DFT results

HfTiZn in P4/nmm
functional: GGA-PBEsol
density of states within about 0.2 eV of the Fermi level: 1.246 states/eV per atom
shear modulus (Hill average): 22.85 GPa
Young's modulus (Hill average): 64.06 GPa
elastic constant C11: 124.8 GPa
elastic constant C12: 108.0 GPa
elastic constant C13: 91.38 GPa

Ag1 Cu4 Li5 in Cmmm, uniaxially strained by -2.25% along [100]
functional: HSE12
density of states within about 0.2 eV of the Fermi level: 0.243 states/eV per atom
uniaxial stress, positive in tension: -1.622 GPa

Mn2 P2 Sr1 in P-3m1
functional: HSE
remark: doubtful: it relaxed to a cell whose proportions differ from the given one's by over 8%
largest spin moment on one atom: 4.538 μB

Hf1 Si4 Ti1 in C2/m
functional: HSE
volume: 15.0 Å³/atom

Au1 Sb1 Sr1 in P-6m2, uniaxially strained by -1.6% along [11-20]
functional: GGA-PBEsol
volume: 27.2 Å³/atom
measured: unstrained Au1 Sb1 Sr1 (P63/mmc): volume = 27.40 Å³/atom (diffraction)

Ir1 Pt1 Sn4 in P4/mmm
functional: SG4
remark: without LO-TO splitting
highest zone-center phonon frequency: 191 cm-1

C2 N2 Ti3 V1 in P4/mmm
functional: HSE
density of states within about 0.2 eV of the Fermi level: 0.339 states/eV per atom

Au2 In1 Sn1 in Pm
functional: GGA-PBEsol
lattice constant a: 3.797 Å
lattice constant b: 4.176 Å
lattice constant c: 5.561 Å
density: 12.44 g/cm³
mean distance to the nearest neighbour: 2.791 Å
β of the conventional cell: 108.2 °

yttrium dialuminide in P6₃/mmc
functional: vdW-DF-cx
remark: doubtful: the average over energy may be far from the value at the Fermi level itself, and can even change the other way
density of states within about 0.4 eV of the Fermi level: 0.574 states/eV per atom

Si6 Ta2 Ti1 in C222
functional: r²SCAN
density: 7.484 g/cm³
mean distance to the nearest neighbour: 2.557 Å
lattice constant a: 4.744 Å
lattice constant b: 8.247 Å
lattice constant c: 6.559 Å
mean distance from the Ta site to its 10 nearest neighbours: 2.690 Å

BeMgCd2Te4 in Cm
functional: PET-OMAD-S (machine-learned potential)
bulk modulus: 42 GPa

Mg3 S5 Se2 Zn4 in R3m
functional: GGA-PBEsol
remark: without LO-TO splitting
highest zone-center phonon frequency: 396 cm-1